Computed values

tetragonal Ba₂IBrF₂ in P4mm was studied in r2SCAN+rVV10, where its volume per atom equals 27 A^3/atom. Within r²SCAN, rhombohedral Ti₅In₂C₃ in R-3m is found to have a volume per atom of 14 A^3/atom. monoclinic Cs₃Ac(PO₄)₂ in P2₁/m was studied in r²SCAN, where its volume per atom equals 18 A^3/atom. orthorhombic Sc₁₁Cu₄Al₉ in Cmmm was studied in r²SCAN, where its volume per atom equals 18 A^3/atom. Ca2Au3Zn4Al in P-4m2 was studied in r²SCAN, where its volume per atom equals 20 A^3/atom. cubic LiCa₂Al in Fm-3m was studied in r²SCAN, where its volume per atom equals 28 A^3/atom. tetragonal KTlH₂Cl₄ in I422 was studied in r²SCAN, where its volume per atom equals 24 A^3/atom. Within r²SCAN, cubic La₃InB in Pm-3m is found to have a volume per atom of 31 A^3/atom. Within r²SCAN, rhombohedral Zr₂BS in R-3m is found to have a volume per atom of 16 A^3/atom. monoclinic K₂SiSe₃ in C2/m was studied in r2SCAN+rVV10, where its volume per atom equals 30 A^3/atom. monoclinic Y₂Cu₂O₅ in C2/m was studied in r2SCAN+U, where its volume per atom equals 12 A^3/atom. Experiment gives Y2Cu2O5 (Pna21) a volume of 13.07 Å³/atom (diffraction). Within r2SCAN+rVV10, rhombohedral La₂RhTe in R-3m is found to have a volume per atom of 30 A^3/atom. rhombohedral Cs₄NaCe₃Te₈ in R-3m was studied in r2SCAN+rVV10, where its volume per atom equals 41 A^3/atom. SrCaPdO3 in Imm2 was studied in r²SCAN, where its volume per atom equals 14 A^3/atom. Within r²SCAN, monoclinic CaLa₈Y₂ in C2/m is found to have a volume per atom of 38 A^3/atom. Within r²SCAN, hexagonal Y₈Co in P-62m is found to have a volume per atom of 30 A^3/atom. BaNiRhAs2 in I-4m2 was studied in r²SCAN, where its volume per atom equals 21 A^3/atom. Within r²SCAN, La2MgSn2 in P4/mbm is found to have a volume per atom of 30 A^3/atom. Within r2SCAN+rVV10, monoclinic RbAg₂As₃Se₆ in P2₁/c is found to have a volume per atom of 27 A^3/atom. In experiments on RbAg2As3Se6 (P21/c), the volume is 26.97 Å³/atom (diffraction). Within r²SCAN, triclinic BaCuCr₂O₈ in P-1 is found to have a volume per atom of 13 A^3/atom. Within r²SCAN, cubic Tb₃Cu₃Sb₄ in I-43d is found to have a volume per atom of 22 A^3/atom. Within r²SCAN, tetragonal Sc₄MnZn₃ in P4/mmm is found to have a volume per atom of 19 A^3/atom. Within r²SCAN, Ac3CrN5 in I4/mcm is found to have a volume per atom of 16 A^3/atom. Within r²SCAN, monoclinic Pd₂Cu₃Ag₂ in C2/m is found to have a volume per atom of 14 A^3/atom. rhombohedral Sc₈Si₃Te₄S in R-3m was studied in r²SCAN, where its volume per atom equals 23 A^3/atom. BaIr2Si2 in I4/mmm was studied in r²SCAN, where its volume per atom equals 21 A^3/atom. monoclinic Ag₂HgCl₂F₂ in C2/m was studied in r²SCAN, where its volume per atom equals 20 A^3/atom. ScPt2Cu in Pmmm was studied in r²SCAN, where its volume per atom equals 15 A^3/atom. Within r²SCAN, tetragonal YAu₂Ga₂ in P4/nmm is found to have a volume per atom of 20 A^3/atom. Pt2InAl in Pmmm was studied in r²SCAN, where its volume per atom equals 16 A^3/atom. Within r²SCAN, tetragonal Ru₂Si in I4/mmm is found to have a volume per atom of 13 A^3/atom. ZnGa2Al in P4/mmm was studied in r²SCAN, where its volume per atom equals 16 A^3/atom.